Calculated properties

compound & space group & case & theory & result & experiment \\
\hline
ZrSiC$_{2}$ & R3m, rhombohedral & (11$\bar{2}$0) facet, 9.9 Å thick film & GGA-PBEsol & ionization potential 3.66 eV & - \\
wurtzite silver bromide & - & - & PET-MAD-S 1.6 (machine-learned potential) & V/N 30.4 Å^3/atom & AgBr (Fm-3m): volume = 24.07 Å³/atom (diffraction) \\